Calculated properties

rhombohedral ordered Ga0.5Al0.5P (#160), R3m chemical order, 25% hetero-pairs / GFN1-xTB (tight binding) / atomic volume: 21.9 Å³/atom
orthorhombic KInCr2F10 (#51) / PBE+U / atomic volume: 13.7 Å³/atom
monoclinic TiSi2O6 (#5), uniaxially strained by -2.4% along [010] / DFT-PBEsol / atomic volume: 13.2 Å³/atom
rhombohedral ordered Ga0.75Al0.25Sb (#160) / PET-MAD-S 1.6 (machine-learned potential) / atomic volume: 29.1 Å³/atom
CoAuC2Se2 (Pc), -1.5% biaxial strain in the (001) plane / PET-OMat-S (machine-learned potential) / atomic volume: 13.3 Å³/atom
monoclinic InGa2N3 (#8), uniaxially strained by -3% along [010] / PW91 / atomic volume: 13.1 Å³/atom
trigonal HfSi5C6 (#156) / GFN1-xTB (tight binding) / atomic volume: 12.1 Å³/atom
hexagonal K5AgSe3 (#189), +0.75% (0001) biaxial strain / DFT-PBEsol / atomic volume: 36.2 Å³/atom
trigonal ordered Mg0.25Zn0.75O (#156) / rigid-ion Morse (force field) / atomic volume: 11.7 Å³/atom
orthorhombic Pb3CdSn2S6 (#65), +1.5% (100) biaxial strain / DFT-PBEsol / atomic volume: 24.8 Å³/atom
tetragonal SrZrO3 (#127) / SevenNet-l3i5 (machine-learned potential) / atomic volume: 14.4 Å³/atom; vs observed: SrZrO3 (Pnma): volume = 13.79 Å³/atom (diffraction)
WZ GaAs, uniaxially strained by +1.5% along [0001] / DFT-PBEsol / atomic volume: 23.2 Å³/atom; vs observed: unstrained GaAs (F-43m): volume = 22.59 Å³/atom (diffraction)